* perovskite BaZrS3 [Pnma]: r2SCAN0 high-frequency dielectric constant ε∞ 6.94
* B1 calcium monoselenide: B3LYP high-frequency dielectric constant ε∞ 4.85 [experiment: electronic permittivity = 5.1 (rock-salt)]
* B2 caesium chloride, geometry optimized at the r²SCAN+rVV10 level: r2SCAN high-frequency dielectric constant ε∞ 2.77 [experiment: electronic permittivity = 2.67]
* cubic ceric oxide: PBE0 high-frequency dielectric constant ε∞ 5.65 [experiment: electronic permittivity = 5.31 (single crystal, transmissivity and reflectivity)]